Formula & Symmetry & System & Method & Remark & Result & experimental value \\
\hline
Cd3SSeTe & Imm2 & - & sX-LDA & - & calculated direct band gap 1.011 eV & - \\
tetragonal intermetallic TaGaAl2 & #139 & - & GGA-PBEsol & - & C33 296.0 GPa; C44 101.1 GPa; isotropically averaged Drude plasma energy 2.326 eV; basal-plane Drude plasma energy ħω_p 2.423 eV; free-carrier plasma energy in the c direction 2.117 eV; direction-averaged resistivity scaling figure of merit (ρ_0λ) 49.79 10⁻¹⁶ Ω m² & - \\
monoclinic Cd2ZnSTe2 & #8 & - & r²SCAN & - & unit-cell parameter a 14.39 angstrom; cell length b 4.372 angstrom; c 6.179 angstrom; ρ_calc 5.436 g/cc; mean nearest-neighbour (NN) spacing 2.520 angstrom; lattice angle β of the conventional cell 114.8 ° & - \\
L12 NbRh3 & - & - & HSE & - & N(E) within ~0.2 eV of E_F 0.359 states/eV per atom; Fermi velocity averaged over the Fermi surface 6.914 10⁵ m/s & - \\
tetragonal ZrSiS & #129 & - & PET-OMAD-S (machine-learned potential) & - & mean atomic volume 16.6 Å³/atom & volume 16.95 Å³/atom (diffraction) \\
cubic mercury telluride (HgTe) & #216 & -3% biaxial strain in the (001) plane & LDA & - & lowest q = 0 optical phonon frequency ν_opt (minus sign if imaginary) 118.4 cm⁻¹ & - \\
Rh3PtGa2 & P2/m & +1% biaxial strain in the (001) plane & GGA-PBEsol & - & mean atomic volume 13.9 Å³/atom & - \\
C49 ZrSi2 & - & -3% uniaxial strain along [100] & PET-OMat-S (machine-learned potential) & - & lowest q = 0 optical phonon frequency ν_opt (minus sign if imaginary) 153.9 cm⁻¹ & - \\
tetragonal cesium calcium antimonide (CsCaSb) & #129 & - & r²SCAN & - & formation energy -1.02 eV per atom & - \\
orthorhombic zinc lead oxide (ZnPb3O4) & #25 & - & LDA & - & mean atomic volume 18.3 Å³/atom & - \\
tetragonal magnesium silver indium selenide (Mg2AgInSe4) & #121 & at 3 GPa & GGA-PBEsol & doubtful & average electronic part of the relative permittivity 6.655; polarization-averaged long-wavelength refractive index 2.580 & - \\
orthorhombic indium aluminum phosphide (InAl5P6) & #21 & - & GGA-PBEsol & - & formation energy -0.51 eV per atom & - \\
La4AlGa3 & Cm & - & GGA-PBEsol & - & lowest q = 0 optical phonon frequency ν_opt (minus sign if imaginary) 62.78 cm⁻¹ & - \\
BaSrW2O8 & I-4m2 & - & r²SCAN & - & formation energy -2.83 eV per atom & - \\
AlB2-type MgB2 & - & -3% uniaxial strain along [11-20] & LDA & - & N(E) within ~0.2 eV of E_F 0.225 states/eV per atom; Fermi velocity averaged over the Fermi surface 8.503 10⁵ m/s; tension-positive uniaxial stress -12.56 GPa & - \\
Ba2MgS2Br2 & I4/mmm & - & PET-OMat-S+D3(BJ) (machine-learned potential) & - & C44 11.33 GPa; ν (Hill average) 0.288; longitudinal sound velocity v_l (polycrystalline) 3.868 km/s; S-wave velocity of the polycrystalline material 2.110 km/s; Debye temperature from elastic constants 228.4 K & - \\